Simulation summary

- rutile tin(IV) oxide (#136), under uniaxial strain of +1.2% in the [100] direction: optB88-vdW cell volume per atom 12.8 Å³/atom [measured: unstrained SnO2 (P42/mnm): volume 11.97 Å³/atom (diffraction)]
- trigonal ZnGeS2 (#156): rev-vdW-DF2 CBM effective mass 0.33 m_e